DFT results

* CaRhBi2 in P4/nmm, Cd dopant on a Bi site (Cd_Bi) (8-fold site), 1 in 16: r2SCAN meta-GGA DOS within ~0.4 eV of EF 0.555 states/eV per atom
* ordered HfTaSe3.5Te0.5 in Pm: r2SCAN+rVV10 DOS within ~0.4 eV of EF 0.360 states/eV per atom
* ordered ZrBr1.5Cl1.5 in P-62m, neutral vacancy on the Zr sublattice (V_Zr), 24-atom cell: rVV10 DOS within ~0.4 eV of EF 0.026 states/eV per atom
* MnFeNi14 in P4/mmm: r2SCAN+rVV10 DOS within ~0.4 eV of EF 0.926 states/eV per atom, spin polarization P close to the Fermi level -67.96 %, maximum spin magnetic moment on a single atom 3.568 μ_B
* CaNiGa6 in P4/mmm: r2SCAN+rVV10 (remark: doubtful: the average over energy may be far from the value at the Fermi level itself, and can even change the other way) DOS within ~0.4 eV of EF 0.258 states/eV per atom
* TiAl2 in I4/mmm, neutral Ti antisite on the Al site (Ti_Al), 27-atom cell: mBEEF DOS within ~0.4 eV of EF 0.579 states/eV per atom
* TaWGe2Si2 in P4/mmm, neutral Ge vacancy, 24-atom cell: HSE06 hybrid DFT DOS within ~0.4 eV of EF 0.324 states/eV per atom
* L10 AuCu in P4/mmm, In dopant on an Au site (In_Au), 1 in 16: HSE06 hybrid DFT (remark: doubtful: it relaxed to a cell whose proportions differ from the given one's by over 8%) DOS within ~0.4 eV of EF 0.241 states/eV per atom
* CsCl-type PdCu, Mo dopant on a Cu site (Mo_Cu), 1 in 16: r2SCAN+rVV10 (remark: doubtful) DOS within ~0.4 eV of EF 0.478 states/eV per atom
* Pt3Au in R-3m: HSE06 hybrid DFT DOS within ~0.4 eV of EF 0.824 states/eV per atom
* CoSn4 in Ccce: LAK (remark: doubtful) DOS within ~0.4 eV of EF 0.421 states/eV per atom
* ScPt7 in Fm-3m: r2SCAN meta-GGA DOS within ~0.4 eV of EF 0.903 states/eV per atom
* Pd3S in Cmcm: HISS (remark: doubtful: the average over energy may be far from the value at the Fermi level itself, and can even change the other way) DOS within ~0.4 eV of EF 0.258 states/eV per atom
* PtNi6Sn in P-6m2, neutral Ni vacancy (site 2 of 2), 24-atom cell: r2SCAN+rVV10 DOS within ~0.4 eV of EF 1.063 states/eV per atom, spin polarization P close to the Fermi level -53.74 %, total magnetization of the cell 9.633 μ_B, maximum spin magnetic moment on a single atom 0.618 μ_B
* lanthanum ferrite (LaFeO3) in Pnma: r2SCAN meta-GGA DOS within ~0.4 eV of EF 0.346 states/eV per atom, spin polarization P close to the Fermi level -40.57 %, maximum spin magnetic moment on a single atom 3.556 μ_B; vs experiment: ordered moment = 4.6 μB (orthorhombic perovskite, for Fe)
* Ti2TaMo6 in C2/m: DFT (PBEsol) DOS within ~0.4 eV of EF 0.842 states/eV per atom
* TiRuNiAl in F-43m, Mn dopant on a Ni site (Mn_Ni), 1 in 8: mBEEF DOS within ~0.4 eV of EF 0.537 states/eV per atom
* InGaNAs in Cm, C dopant on a N site (C_N) (next to 1 Ga and 3 In), 1 in 8: DFT (PBEsol) DOS within ~0.4 eV of EF 0.190 states/eV per atom
* ordered V3Sn0.5Ge0.5 in Pm-3: WC DOS within ~0.4 eV of EF 1.342 states/eV per atom
* Si7C5Ge2 in Imm2, Sb dopant on a Ge site (Sb_Ge), 1 in 4: r2SCAN+SOC DOS within ~0.4 eV of EF 0.093 states/eV per atom
* La3Ga3Al in P-1, neutral Al antisite on the Ga site (Al_Ga) (next to 1 Al and 1 Ga), 28-atom cell: r2SCAN+SOC DOS within ~0.4 eV of EF 0.650 states/eV per atom
* B2 NiMn: r2SCAN meta-GGA DOS within ~0.4 eV of EF 0.491 states/eV per atom, spin polarization P close to the Fermi level -38.84 %, maximum spin magnetic moment on a single atom 3.860 μ_B
* ordered Sn0.0625Si0.9375 in P3m1, neutral vacancy on the Si sublattice (V_Si) (site 8 of 15), 64-atom cell: HISS DOS within ~0.4 eV of EF 0.050 states/eV per atom
* Sc2HfNiCu2Al3 in Cm, neutral vacancy on the Al sublattice (V_Al) (site 2 of 2), 27-atom cell: DFT (PBEsol) DOS within ~0.4 eV of EF 0.641 states/eV per atom
* MgRu2Sn2 in P4/mbm, neutral Mg antisite on the Ru site (Mg_Ru), 30-atom cell: HSE06 hybrid DFT DOS within ~0.4 eV of EF 0.276 states/eV per atom
* YRh6Si4 in P-6m2, neutral Si vacancy (9-fold site), 33-atom cell: r2SCAN+SOC DOS within ~0.4 eV of EF 0.450 states/eV per atom
* Ba8CuPt15 in R-3m: DFT (PBEsol) DOS within ~0.4 eV of EF 0.470 states/eV per atom
* Ni5Cu3In4 in P3m1, Au dopant on a Cu site (Au_Cu) (next to 5 In and 9 Ni), 1 in 9: GAM DOS within ~0.4 eV of EF 0.571 states/eV per atom
* Mn2ZnC in P6_3/mmc, neutral Mn antisite on the Zn site (Mn_Zn), 32-atom cell: rev-vdW-DF2 DOS within ~0.4 eV of EF 0.704 states/eV per atom, spin polarization P close to the Fermi level -8.49 %, total magnetization of the cell 36.66 μ_B, maximum spin magnetic moment on a single atom 3.612 μ_B
* Pd3Au4AgSn8 in P-3m1, Sb substituting for Sn (site 4 of 4), 1 in 24: BEEF-vdW DOS within ~0.4 eV of EF 0.363 states/eV per atom
* Ti4MoSi3 in Cmmm, neutral Ti antisite on the Mo site (Ti_Mo), 32-atom cell: DFT (PBEsol) DOS within ~0.4 eV of EF 0.799 states/eV per atom
* V4N2PAs in P-6m2, Cl dopant on a N site (Cl_N), 1 in 8: HSE06 hybrid DFT DOS within ~0.4 eV of EF 0.391 states/eV per atom